Calculated properties

[PBE] Ge2SiC (R3m), at 6 GPa: density = 5.079 g/cm³, mean distance to the nearest neighbour = 2.050 Å, shortest distance from C to its first shell of neighbours = 1.829 Å, change in volume = -7.193 %
[r²SCAN+D3(BJ)] S4Se2Zr3 (P-1, no. 2), (001) plane strained biaxially by +1%: lattice constant a = 6.484 Å, lattice constant b = 6.484 Å, lattice constant c = 7.007 Å, density = 4.282 g/cm³, mean distance to the nearest neighbour = 2.595 Å, shortest distance from Se to its first shell of neighbours = 2.696 Å
[Stillinger-Weber (force field)] HgS (P6_3mc, no. 186): shear modulus (Hill average) = 24.23 GPa, Young's modulus (Hill average) = 65.02 GPa, elastic constant C11 = 102.7 GPa, elastic constant C12 = 53.98 GPa, elastic constant C13 = 48.96 GPa, elastic constant C33 = 107.7 GPa
[GW (G₀W₀@PBE)] sphalerite TeZn: theoretical smallest direct gap = 1.742 eV; vs observed: band gap = 2.39 eV (2 K)
[PET-OMat-S (machine-learned potential)] BaBiClO2 (Cmcm, no. 63): volume = 23.2 Å³/atom
[PBEsol] Pb3HfTi2O9 (Pm): formation energy = -2.49 eV/atom
[PBEsol] BiLi2NbSe6 (R-3, no. 148): lattice constant a = 6.324 Å, lattice constant c = 19.25 Å, density = 5.901 g/cm³, mean distance to the nearest neighbour = 2.597 Å
[PBE] ilmenite-type GeO3Zn, -2% strain applied along the [1-100] axis: lattice constant c = 14.16 Å, density = 6.001 g/cm³, mean distance to the nearest neighbour = 1.914 Å, shortest distance from O to its first shell of neighbours = 1.882 Å, longest distance from O to its first shell of neighbours = 2.037 Å, mean transverse strain = 0.765 %; vs observed: GeO3Zn (ilmenite type, high-pressure phase, R-3): a = 4.957, c = 13.86 Å
[PBEsol] N2RuZr (P4/mmm, no. 123), constrained to the ZrCrN2 lattice: mean distance to the nearest neighbour = 2.177 Å, mean distance from the Ru site to its 6 nearest neighbours = 2.192 Å
[LDA] O6Sr2TaTi (P4/mmm, no. 123) (remark: doubtful: it includes the strain energy of another functional's geometry): formation energy = -3.44 eV/atom
[PBEsol] Pb4Pt (Ccce, no. 68), constrained to the PtSn4 lattice: theoretical band gap = 0.00 eV; vs observed: unstrained Pb4Pt (P4/nbm): band gap = 0 eV (a metal, no gap)
[r2SCAN] ZrWC (P3m1): bulk modulus = 232 GPa
[PBE] hexagonal diamond (C), (0001) plane strained biaxially by -0.8%: mean electron effective mass = 0.38 m_e; vs observed: unstrained C (diamond, Fd-3m): electron mass = 0.386 m_e (single crystal, conductivity, time-resolved cyclotron resonance)
[BLYP] ordered AlP0.75As0.25 (R3m, no. 160): bulk modulus = 70 GPa
[SevenNet-l3i5 (machine-learned potential)] Cu2MgO4Si (P-3m1, no. 164): elastic constant C44 = 24.57 GPa
[PBE+D3(BJ)] ordered AlSe0.5S0.5 (R3m, no. 160), under 6 GPa pressure: volume = 20.3 Å³/atom
[r2SCAN] Co2NiSi6 (P-3m1, no. 164): density of states within about 0.2 eV of the Fermi level = 0.215 states/eV per atom
[RPBE] Mg2Cd2HgSe5 (P3m1): theoretical smallest direct gap = 0.550 eV
[BLYP+D3] ordered Cd0.25Mg0.75Se0.5Te0.5 (Pm, no. 6): mean electron effective mass = 0.16 m_e
[r2SCAN] ordered SnS0.5Te0.5 (Cm, no. 8), -3% strain applied along the [100] axis: volume = 28.6 Å³/atom
[PBEsol] La2WO6 (P212121), +2% uniaxial strain along [010], other dimensions held: energy relative to the unstrained cell = 2.830 meV/atom, uniaxial stress, positive in tension = 3.452 GPa
[PBE] face-centered cubic Pd: volume = 15.3 Å³/atom; vs observed: volume = 14.75 Å³/atom (diffraction)
[PET-OMat-S+D3(BJ) (machine-learned potential)] Br5CaIRb2Sn (Pmmm, no. 47) (remark: without LO-TO splitting): highest zone-center phonon frequency = 219 cm-1
[PBEsol] Mn3Co2Ni7 (P2/m), +1.6% biaxial strain in the (001) plane, other dimensions held: net magnetic moment = 1.19 μB/atom
[PBEsol] AsGa3P2 (P3m1, no. 156), (0001) plane strained biaxially by -0.8%: volume = 20.7 Å³/atom
[LAK] cubic perovskite RbMgF3 (Pm-3m): volume = 13.3 Å³/atom
[r2SCAN] epsilon-Fe: bulk modulus = 324 GPa; vs observed: Fe (Im-3m): bulk modulus = 165 GPa
[r2SCAN] BRe3 (Cmcm, no. 63), (001) plane strained biaxially by -1.5%: density of states within about 0.2 eV of the Fermi level = 0.540 states/eV per atom, mean in-plane stress, positive in tension = -9.097 GPa
[LDA] ordered Ge0.5Si2.5N4 (Pm, no. 6), (100)-plane biaxial strain: -2.25%, cell clamped out of plane: mean distance to the nearest neighbour = 1.710 Å, shortest distance from Ge to its first shell of neighbours = 1.761 Å, longest distance from Ge to its first shell of neighbours = 1.804 Å
[LDA] SeTe3VW (P3m1, no. 156) (remark: doubtful: it includes the strain energy of another functional's geometry): formation energy = -0.25 eV/atom
[PBE] BiIn (P4/nmm, no. 129), (001)-plane biaxial strain: +1.5%, cell clamped out of plane: mean distance to the nearest neighbour = 3.185 Å, shortest distance from In to its first shell of neighbours = 3.185 Å, longest distance from In to its first shell of neighbours = 3.974 Å
[GW (G₀W₀@PBE)] orthorhombic BaO3Ti, (001) plane strained biaxially by -1.2%: theoretical smallest direct gap = 3.995 eV; vs observed: unstrained BaO3Ti (P4mm): smallest direct gap = 3.05 eV (298 K, optical absorption)